With PET-OMat-S (machine-learned potential), we obtain for rutile VO2 (P42/mnm) (remark: doubtful: it relaxed to a cell whose proportions differ from the given one's by over 8%) a volume per atom of 10.3 Å³ per atom. Experiment gives it a volume of 9.77 Å³/atom (diffraction).
With RPA@r2SCAN, we obtain for intermetallic Sc2RuNi (P4/mmm, No. 123) a ΔEf of -0.58 eV per atom.
With HSE06, we obtain for Ti2CO (I41/amd, No. 141) an elastic stiffness constant C33 of 377.0 GPa, an elastic stiffness constant C44 of 158.3 GPa, a VRH Poisson's ratio of 0.209, a polycrystalline longitudinal sound velocity of 9.569 km/s, a polycrystalline transverse sound velocity of 5.804 km/s and an elastic-constant Debye temperature TD of 891.4 K.
With HSE06, we obtain for Be3Mg5S6Se2 (P3m1, No. 156) a volume per atom of 20.2 Å³ per atom.
With MACE-MPA-0 (machine-learned potential), we obtain for intermetallic Sc3Cu2Zn (P4/mmm, No. 123) (-0.5% uniaxial strain along [110]) a volume per atom of 17.7 Å³ per atom.
With LAK, we obtain for MgZrIrIn (F-43m) a volume per atom of 18.5 Å³ per atom.
With MS0, we obtain for Zr2CO (R-3m, No. 166) a D(E) averaged from about 0.2 eV below to about 0.2 eV above EF of 0.273 states/eV per atom and a mean Fermi velocity ⟨vF⟩ of 6.722 10⁵ m/s.
Calculations on palladium copper arsenide (PdCu4As) (F-43m, No. 216) with r²SCAN yield a D(E) averaged from about 0.2 eV below to about 0.2 eV above EF of 0.413 states/eV per atom.
Calculations on sodium indium chloride (Na2In3Cl5) (C2/m, No. 12) with r2SCAN+SOC (remark: doubtful) yield a conduction-band effective mass of 0.39 m_e.
Calculations on intermetallic NbCoNiAl (F-43m, No. 216) (at 3 GPa) with r²SCAN yield a length of lattice vector a of 5.931 Å, a mass per unit volume of 7.560 g/cc, an avg. NN distance rNN of 2.568 Å, a minimum distance from Al to its nearest neighbors of 2.568 Å, a longest Al bond length in the first coordination shell of 2.568 Å and a change in cell volume of -1.546 %.
With optB86b-vdW+U, we obtain for gadolinium scandium oxide (GdScO2) (R-3m, No. 166) (at 8 GPa) a volume per atom of 16.3 Å³ per atom.
With PET-MAD-S 1.6 (machine-learned potential), we obtain for cesium gallium selenide (CsGaSe2) (C2/c, No. 15) a ΔEf of -1.17 eV per atom.
Calculations on intermetallic Hf2Ir (I4/mmm, No. 139) with PET-MAD-S 1.6 (machine-learned potential) yield a ΔEf of -0.69 eV per atom.
Calculations on indium gallium antimonide (InGa3Sb4) (P-43m, No. 215) with WC yield a ΔEf of -0.10 eV per atom.
Calculations on intermetallic HfTiMoPt (I4/mmm, No. 139) with MACE-MPA-0 (machine-learned potential) yield a ΔEf of -0.62 eV per atom.
With HSE06, we obtain for magnesium zinc telluride (Mg5ZnTe6) (P-31m, No. 162) a calculated Eg^dir of 0.516 eV.